DFT results

At the PET-OMAD-S (machine-learned potential) level, Al4WTi (Amm2) shows a frequency of the lowest Γ-point optical mode (negative values denote imaginary frequencies) of 149.9 cm⁻¹.
According to DFT-PBE, In3Ga4AlN8 (Pm) has a CBM effective mass of 0.09 m_0.
According to DFT-PBEsol, TiAl3 (I4/mmm) (on the lattice of ZrAl3) has an electronic DOS in a window of about ±0.2 eV centered on the Fermi energy of 0.382 states/eV per atom.
At the PET-OMat-S (machine-learned potential) level, WP (P-6m2) (+3% biaxial strain in the (0001) plane, other dimensions held) (remark: without LO-TO splitting) shows a highest optical phonon frequency at Γ of 363 cm⁻¹.
According to PET-MAD-S 1.6 (machine-learned potential), YGaN2 (P4/mmm) has a C44 of 113.7 GPa, a Poisson's ratio (Voigt–Reuss–Hill average) of 0.227, a longitudinal acoustic velocity (polycrystalline average) of 7.397 km/s, a polycrystalline transverse sound velocity of 4.397 km/s and a θD from the mean sound velocity of 623.8 K.
At the MACE-MPA-0 (machine-learned potential) level, BaSiO3 (Amm2) (remark: without LO-TO splitting) shows a highest optical phonon frequency at Γ of 934 cm⁻¹.
According to DFT-PBE, Ag2K2SeTe (P4mm) (+2.4% uniaxial strain along [001], other dimensions held) has a theoretical bandgap energy of 0.51 eV.
At the PET-OMAD-S+D3(BJ) (machine-learned potential) level, Ga2InN3 (P3m1) (+1% biaxial strain in the (0001) plane) shows an E(ε) − E(0) of 2.515 meV per atom and an average in-plane normal stress (+ tensile, − compressive) of 3.183 GPa.
According to PBE+D3, In2GeSiO7 (Cm) has a theoretical bandgap energy of 2.41 eV.
At the PET-OMat-S (machine-learned potential) level, AlScIn4N6 (P3m1) shows a mean atomic volume of 14.9 Å³/atom.
According to PET-OMAD-S+D3(BJ) (machine-learned potential), AlGa2In3As6 (P-4m2) has a bulk modulus B0 of 64 GPa.
Measurements on unstrained LaKTe2 (R-3m) find a volume of 38.36 Å³/atom (diffraction). According to DFT-PBEsol, LaKTe2 (R-3m) (-1% uniaxial strain along [1-100]) has a mean atomic volume of 37.4 Å³/atom.
At the rSCAN level, Sr2CoMoO6 (Fm-3m) (at 2 GPa) shows a theoretical bandgap energy of 0.00 eV.
Experimentally, TiPbO3 (tetragonal, P4mm) has a formation enthalpy of -1145.2 kJ/mol (298 K). At the DFT (r2SCAN) level, cubic TiPbO3 (Pm-3m) shows a formation energy per atom of -2.56 eV atom⁻¹.
According to DFT-PBE, GaAl2Cr6MgAs3 (P-6m2) (-1% biaxial strain in the (0001) plane) has a lattice parameter a of 4.952 Å, a c-axis lattice parameter of 8.516 Å, a ρ_calc of 6.286 g/cc, a mean NN distance of 2.540 Å, a distance from magnesium to the closest atom in its first coordination shell of 2.849 Å and a longest Mg–neighbour distance in the first coordination sphere of 3.246 Å.
At the PBE+U level, CrCdCuF6 (P-31c) shows a lattice parameter a of 5.445 Å and a c-axis lattice parameter of 9.590 Å.
At the DFT-PBEsol level, a 2D form of In2TeSe (remark: doubtful) shows a CBM depth below vacuum of 4.18 eV.
At the PBEsol+D3(BJ) level, BiSb (P4/mmm) (started as Pm) (remark: doubtful) shows a mean Fermi speed of 12.90 10⁵ m/s.
At the DFT-PBEsol level, ZrTaWC3 (P-3m1) (P-3m1 order with 33% unlike pairs) shows an electronic DOS in a window of about ±0.4 eV centered on the Fermi energy of 0.318 states/eV per atom and a relative energy vs. P3m1 ordering of -2.286 meV per atom.
According to GW (G0W0@PBE), dolomite-type SrB2SnO6 (R-3) has a theoretical bandgap energy of 6.29 eV.
At the rev-vdW-DF2 level, Ti3Se4Te2 (P-3m1) shows a formation energy per atom of -1.01 eV atom⁻¹.
At the HSE06@PBE level, a 2D form of InBiSb4Te9 (-0.8% biaxial strain in its plane) shows a theoretical Eg^dir of 1.090 eV.
At the DFT-PBEsol level, TiZrBa2O6 (P4mm) (started as Cm) shows a relative energy vs. the P4mm polymorph of 0.00 meV per atom.
According to DFT (LDA), hexagonal close-packed Ru has an electronic DOS in a window of about ±0.2 eV centered on the Fermi energy of 0.763 states/eV per atom and a mean Fermi speed of 7.047 10⁵ m/s.
According to PBE+D3(BJ), β-Ge3N4 has a theoretical bandgap energy of 2.17 eV.
According to MACE-MPA-0+D3(BJ) (machine-learned potential), SnZrSr2O6 (P4mm) has a relative energy vs. the Pmm2 polymorph of 0.05 meV per atom.
At the PBE+rVV10L level, HfTi2PbO6 (P4/mmm) shows a net spin moment of 0.08 Bohr magnetons per atom.
At the GFN1-xTB (tight binding) level, CoPtNi6Si8 (Pm) (remark: doubtful: it relaxed to a cell whose proportions differ from the given one's by over 8%) shows a mean atomic volume of 13.9 Å³/atom.
According to DFT-PBE, Ag2Na2Cl3Br (Pmm2) has a formation energy per atom of -1.11 eV atom⁻¹.
According to DFT-PBEsol, Ni2FeTi2Zr (P21/m) (+2% biaxial strain in the (001) plane) has a longest Fe–neighbour distance in the first coordination sphere of 3.055 Å and a lattice strain perpendicular to the (001) planes of -2.120 %.
According to DFT-PBE, ZnMgO2 (R-3m) (-2% biaxial strain in the (0001) plane) has a lattice parameter a of 2.977 Å, a c-axis lattice parameter of 30.07 Å, a ρ_calc of 5.255 g/cc, a mean NN distance of 2.116 Å, a distance from zinc to the closest atom in its first coordination shell of 2.144 Å and a longest Zn–neighbour distance in the first coordination sphere of 2.154 Å.
Experimentally, InYO3 (P63cm) has a volume of 13.86 Å³/atom (diffraction). At the r2SCAN+D3(BJ) level, InYO3 (R32) shows a mean atomic volume of 13.6 Å³/atom.